DFT results

With r2SCAN+rVV10, we obtain for Cs₂Li₂HfPo₄ in C222, orthorhombic a cell volume per atom of 39.2 Å^3/atom.
With r²SCAN, we obtain for Y₃W₂N₆ in I4/mmm, tetragonal a cell volume per atom of 13.1 Å^3/atom.
With r2SCAN+rVV10, we obtain for TlTaSBr4 in C2 a cell volume per atom of 29.4 Å^3/atom.
Calculations on Hf₃Te₄ in C2/m, monoclinic with r2SCAN+rVV10 yield a cell volume per atom of 26.2 Å^3/atom.
With r2SCAN+rVV10, we obtain for RbTlAl₂Cl₈ in R3̄, rhombohedral a cell volume per atom of 28.9 Å^3/atom.
Calculations on Rb₄FeS₄ in P4₂/nmc, tetragonal with r2SCAN+rVV10 yield a cell volume per atom of 31.3 Å^3/atom.
Calculations on MnCrO4 in C2/m with r2SCAN+U yield a cell volume per atom of 13.0 Å^3/atom. Experimentally, MnCrO4 (Cmcm) has a volume of 12.84 Å³/atom (298 K, diffraction).
Calculations on Sc₄In₃Ge in Pmm2, orthorhombic with r²SCAN yield a cell volume per atom of 22.9 Å^3/atom.
With r²SCAN, we obtain for Ni₄AgIn in F4̄3m, cubic a cell volume per atom of 13.1 Å^3/atom.
Calculations on K₂CrU₂Se₆ in C2/m, monoclinic with r2SCAN+rVV10 yield a cell volume per atom of 29.8 Å^3/atom.
With r²SCAN, we obtain for InSnP₁₄ in Pnma, orthorhombic a cell volume per atom of 22.4 Å^3/atom.
With r²SCAN, we obtain for ScZr₂Ru₃ in P4/mmm, tetragonal a cell volume per atom of 17.0 Å^3/atom.
With r²SCAN, we obtain for Ta₂RhAu in P4/mmm, tetragonal a cell volume per atom of 16.4 Å^3/atom.
Calculations on Ag₄CdCl₈ in R3̄, rhombohedral with r2SCAN+rVV10 yield a cell volume per atom of 23.5 Å^3/atom.
Calculations on Ag2Cu2F7 in Cm with r2SCAN+U yield a cell volume per atom of 13.7 Å^3/atom.
Calculations on NbNi₄Pt in F4̄3m, cubic with r²SCAN yield a cell volume per atom of 12.2 Å^3/atom.
With r²SCAN, we obtain for Sc₄Ni₂RhZn in R3̄m, rhombohedral a cell volume per atom of 16.6 Å^3/atom.
With r2SCAN+rVV10, we obtain for CsNaPaBr₆ in P3̄1c, trigonal a cell volume per atom of 41.5 Å^3/atom.
With r²SCAN, we obtain for Zr₃Cu₂Zn₄ in Cccm, orthorhombic a cell volume per atom of 16.5 Å^3/atom.
Calculations on NaLiHg₂F₆ in R3̄, rhombohedral with r²SCAN yield a cell volume per atom of 12.7 Å^3/atom.
With r2SCAN+rVV10, we obtain for SrLaAgTe3 in Pnma a cell volume per atom of 32.7 Å^3/atom.
With r²SCAN, we obtain for Cs₂SrCeO₄ in P2/m, monoclinic a cell volume per atom of 20.2 Å^3/atom.
With r2SCAN+rVV10, we obtain for CaInTe2 in P4/mmm a cell volume per atom of 31.1 Å^3/atom.
With r²SCAN, we obtain for YZr4S8 in R-3m a cell volume per atom of 22.7 Å^3/atom.